Simulation summary

## Hf2Mn4Al3 in No. 164, antiferromagnetic order between adjacent (11-20) planes
PBEsol+SOC results
magnetic moment: 0.0 μ_B/atom

## MnFeCo3Ni3 in No. 99
GGA-PBEsol results
magnetic moment: 1.3 μ_B/atom

## UIr in No. 14, +4.5% strain along the [010] axis, no transverse cell relaxation
HSE results
magnetic moment: 1.0 μ_B/atom
lab value: unstrained UIr (P21/c): saturation moment per atom = 0.25 μB (2 K, magnetisation along the easy axis)

## Fe10SnPb in No. 12
GGA-PBEsol results
magnetic moment: 1.8 μ_B/atom